Computed values

| compound | space group | system | experiment | functional | remark | result |
|---|---|---|---|---|---|---|
| Nd₂CuO₄ | I4/mmm | +1.5% biaxial strain in the (001) plane | unstrained Nd2CuO4 (I4/mmm): ordered moment 1.3 μB (for Nd, 0.4 K, neutron diffraction) | r²SCAN | - | electronic density of states near the Fermi level (within about 0.2 eV) 1.237 states/eV per atom; spin polarization ratio near the Fermi energy 93.17 %; maximum local spin moment 2.831 Bohr magnetons; strain energy 7.195 meV atom⁻¹; average of the two in-plane principal stresses (tension taken as positive) 5.709 GPa |
| Co₂As | P4/nmm | - | Co2As (phase not stated): formation enthalpy -0.137 eV/atom (298.15 K) | LDA | doubtful: it includes the strain energy of another functional's geometry | formation energy -0.22 eV per atom |
| Ga₃B₂As₄Sb | R3m | +1% biaxial strain in the (0001) plane | - | GGA-PBE | - | strain energy 1.964 meV atom⁻¹; average of the two in-plane principal stresses (tension taken as positive) 1.495 GPa |
| ScGaAl₂O₆ | R3 | - | - | SevenNet-0 (machine-learned potential) | - | volume 9.8 Å³/atom |
| ordered Si₀.₅Ge₀.₅ | P3̄m1 | - | - | HSE | - | calculated direct band gap 0.680 eV |
| TaTi2PtSi4 | Pmmm | - | - | MS2 | - | volume 14.6 Å³/atom |
| ordered Hf₀.₂₅Zr₀.₅Ti₀.₂₅O₂ | Cmm2 | -3% biaxial strain in the (001) plane | - | PET-OMAD-S+D3(BJ) (machine-learned potential) | - | strain energy 24.95 meV atom⁻¹; average of the two in-plane principal stresses (tension taken as positive) -11.62 GPa |
| cubic LaAlO3 | Pm-3m | - | volume 11.08 Å³/atom (diffraction) | TPSS | - | volume 10.9 Å³/atom |